{"compound": "B1 RbF", "method": "HSE06", "remark": "without LO-TO splitting", "highest phonon wavenumber at q = 0 (without LO–TO splitting) [cm⁻¹]": 140, "experiment": "highest zone-centre phonon = 156 cm⁻¹ (far-infrared reflection)"}
{"compound": "rock salt LiCl", "space_group": "Fm-3m", "method": "rev-vdW-DF2", "remark": "without LO-TO splitting", "highest phonon wavenumber at q = 0 (without LO–TO splitting) [cm⁻¹]": 197, "experiment": "LiCl (Fm-3m): highest zone-centre phonon = 201 cm⁻¹ (film, far-infrared transmission)"}
{"compound": "ZrS3", "space_group": "P21/m", "method": "vdW-DF-cx", "remark": "without LO-TO splitting", "highest phonon wavenumber at q = 0 (without LO–TO splitting) [cm⁻¹]": 507, "experiment": "highest zone-centre phonon = 529 cm⁻¹ (298 K, Ag mode, Raman)"}
{"compound": "anatase (TiO2)", "method": "BLYP", "remark": "without LO-TO splitting", "highest phonon wavenumber at q = 0 (without LO–TO splitting) [cm⁻¹]": 590, "experiment": "highest zone-centre phonon = 639 cm⁻¹ (anatase, powder, Raman)"}
{"compound": "scheelite-type SrMoO4", "space_group": "I4_1/a", "method": "r2SCAN, harmonic", "remark": "without LO-TO splitting", "highest phonon wavenumber at q = 0 (without LO–TO splitting) [cm⁻¹]": 902, "experiment": "highest zone-centre phonon = 887 cm⁻¹ (powder, Raman)"}
{"compound": "orthorhombic PdSe2", "space_group": "Pbca", "method": "HSE06", "remark": "without LO-TO splitting", "highest phonon wavenumber at q = 0 (without LO–TO splitting) [cm⁻¹]": 285, "experiment": "highest zone-centre phonon = 271.5 cm⁻¹ (orthorhombic puckered pentagonal layered, 300 K, Raman)"}
{"compound": "wurtzite CdSe", "space_group": "P6_3mc", "method": "PET-MAD, harmonic, on a structure that the potential relaxed and DFT didn't", "remark": "without LO-TO splitting", "highest phonon wavenumber at q = 0 (without LO–TO splitting) [cm⁻¹]": 184}
{"compound": "SrFe2As2", "space_group": "I4/mmm", "method": "r2SCAN", "remark": "without LO-TO splitting", "highest phonon wavenumber at q = 0 (without LO–TO splitting) [cm⁻¹]": 256, "experiment": "highest zone-centre phonon = 264 cm⁻¹ (tetragonal ThCr2Si2 type, 300 K, polarized Raman scattering)"}
{"compound": "normal spinel MgAl2O4", "method": "HSE06+D3", "remark": "without LO-TO splitting", "highest phonon wavenumber at q = 0 (without LO–TO splitting) [cm⁻¹]": 794, "experiment": "highest zone-centre phonon = 768 cm⁻¹ (cubic spinel, single crystal, confocal Raman)"}
{"compound": "c-ZrO2", "method": "PBE+D3", "remark": "without LO-TO splitting", "highest phonon wavenumber at q = 0 (without LO–TO splitting) [cm⁻¹]": 563, "experiment": "ZrO2 (monoclinic, P21/c): highest zone-centre phonon = 757 cm⁻¹ (highest Raman-active mode, Raman spectroscopy)"}
{"compound": "β-Bi2Mo2O9", "method": "RPBE", "remark": "without LO-TO splitting", "highest phonon wavenumber at q = 0 (without LO–TO splitting) [cm⁻¹]": 915}
{"compound": "cubic LiI", "method": "PET-MAD, harmonic, on a structure that the potential relaxed and DFT didn't", "remark": "without LO-TO splitting", "highest phonon wavenumber at q = 0 (without LO–TO splitting) [cm⁻¹]": 131, "experiment": "LiI (Fm-3m): highest zone-centre phonon = 144 cm⁻¹ (film, far-infrared transmission)"}
{"compound": "pyrochlore La2Hf2O7", "space_group": "Fd-3m", "method": "AM05", "remark": "without LO-TO splitting", "highest phonon wavenumber at q = 0 (without LO–TO splitting) [cm⁻¹]": 753, "experiment": "highest zone-centre phonon = 755 cm⁻¹ (pyrochlore, powder, highest Raman-active mode, F2g, Raman spectroscopy)"}
{"compound": "brucite (Mg(OH)2)", "method": "optB88-vdW", "remark": "without LO-TO splitting", "highest phonon wavenumber at q = 0 (without LO–TO splitting) [cm⁻¹]": 3677, "experiment": "highest zone-centre phonon = 3698 cm⁻¹ (brucite, powder, FTIR)"}
{"compound": "rock salt AgBr", "space_group": "Fm-3m", "method": "PBE+D3", "remark": "without LO-TO splitting", "highest phonon wavenumber at q = 0 (without LO–TO splitting) [cm⁻¹]": 87, "experiment": "highest zone-centre phonon = 79 cm⁻¹ (290 K, far-infrared reflection)"}
{"compound": "hausmannite (Mn3O4)", "method": "MS2", "remark": "without LO-TO splitting", "highest phonon wavenumber at q = 0 (without LO–TO splitting) [cm⁻¹]": 635, "experiment": "highest zone-centre phonon = 660 cm⁻¹ (tetragonal spinel, single crystal, 300 K, Raman scattering)"}
{"compound": "potassium niobium oxide (KNb3O8)", "space_group": "Cmcm", "method": "rev-vdW-DF2", "remark": "without LO-TO splitting", "highest phonon wavenumber at q = 0 (without LO–TO splitting) [cm⁻¹]": 966}
{"compound": "Ca(OH)2", "space_group": "P-3m1", "method": "LDA", "remark": "without LO-TO splitting", "highest phonon wavenumber at q = 0 (without LO–TO splitting) [cm⁻¹]": 3626, "experiment": "highest zone-centre phonon = 3620 cm⁻¹ (Raman spectroscopy)"}
{"compound": "antifluorite Mg2Si", "method": "LDA", "remark": "without LO-TO splitting", "highest phonon wavenumber at q = 0 (without LO–TO splitting) [cm⁻¹]": 287, "experiment": "highest zone-centre phonon = 267 cm⁻¹ (at 300 K)"}
{"compound": "1T-PtS2", "space_group": "P-3m1", "method": "PET-OMat, harmonic, on a structure that the potential relaxed and DFT didn't", "remark": "without LO-TO splitting", "highest phonon wavenumber at q = 0 (without LO–TO splitting) [cm⁻¹]": 327, "experiment": "PtS2 (P-3m1): highest zone-centre phonon = 343 cm⁻¹ (film, Raman)"}
{"compound": "tin arsenide (Sn4As3)", "space_group": "R-3m", "method": "vdW-DF3-opt2", "remark": "without LO-TO splitting", "highest phonon wavenumber at q = 0 (without LO–TO splitting) [cm⁻¹]": 164, "experiment": "Sn4As3 (R3m): highest zone-centre phonon = 178 cm⁻¹ (single crystal, polarized Raman)"}
{"compound": "K3SbS4", "space_group": "Cmc2_1", "method": "r2SCANh", "remark": "without LO-TO splitting", "highest phonon wavenumber at q = 0 (without LO–TO splitting) [cm⁻¹]": 386, "experiment": "highest zone-centre phonon = 390 cm⁻¹ (powder, Raman)"}
{"compound": "tantalum aluminum carbide (Ta4AlC3)", "space_group": "P6_3/mmc", "method": "r2SCAN+D4", "remark": "without LO-TO splitting", "highest phonon wavenumber at q = 0 (without LO–TO splitting) [cm⁻¹]": 718, "experiment": "highest zone-centre phonon = 685 cm⁻¹ (α, highest Raman-active mode, E1g, Raman spectroscopy)"}
{"compound": "scandium chromium oxide (Sc3CrO6)", "space_group": "R-3", "method": "r2SCAN0", "remark": "without LO-TO splitting", "highest phonon wavenumber at q = 0 (without LO–TO splitting) [cm⁻¹]": 729}
{"compound": "cubic CdF2", "method": "PBE0", "remark": "without LO-TO splitting", "highest phonon wavenumber at q = 0 (without LO–TO splitting) [cm⁻¹]": 302, "experiment": "highest zone-centre phonon = 315 cm⁻¹ (300 K, Raman scattering)"}
{"compound": "lithium fluoride (LiF)", "method": "vdW-DF3-opt2", "remark": "without LO-TO splitting", "highest phonon wavenumber at q = 0 (without LO–TO splitting) [cm⁻¹]": 305, "experiment": "highest zone-centre phonon = 305.2 cm⁻¹"}
{"compound": "Nb2CAs MAX phase", "space_group": "P63/mmc", "method": "rev-vdW-DF2", "remark": "without LO-TO splitting", "highest phonon wavenumber at q = 0 (without LO–TO splitting) [cm⁻¹]": 612}
{"compound": "europium fluoride (EuF2)", "space_group": "Fm-3m", "method": "optB86b-vdW", "remark": "without LO-TO splitting", "highest phonon wavenumber at q = 0 (without LO–TO splitting) [cm⁻¹]": 281}
{"compound": "cubic GaN", "method": "MS2", "remark": "without LO-TO splitting", "highest phonon wavenumber at q = 0 (without LO–TO splitting) [cm⁻¹]": 550, "experiment": "highest zone-centre phonon = 552 cm⁻¹"}
{"compound": "CsCl-type TlBr", "space_group": "Pm-3m", "method": "HSE06+D3", "remark": "without LO-TO splitting", "highest phonon wavenumber at q = 0 (without LO–TO splitting) [cm⁻¹]": 44, "experiment": "zone-centre TO phonon = 43 cm⁻¹ (table mostly at 300 K)"}
{"compound": "γ-CuBr", "space_group": "F-43m", "method": "RPBE", "remark": "without LO-TO splitting", "highest phonon wavenumber at q = 0 (without LO–TO splitting) [cm⁻¹]": 95, "experiment": "highest zone-centre phonon = 138 cm⁻¹ (single crystal, 80 K, Raman)"}
{"compound": "YVO4", "space_group": "I41/amd", "method": "PET-OMat, harmonic, on a structure that the potential relaxed and DFT didn't", "remark": "without LO-TO splitting", "highest phonon wavenumber at q = 0 (without LO–TO splitting) [cm⁻¹]": 866, "experiment": "highest zone-centre phonon = 891.1 cm⁻¹ (Raman)"}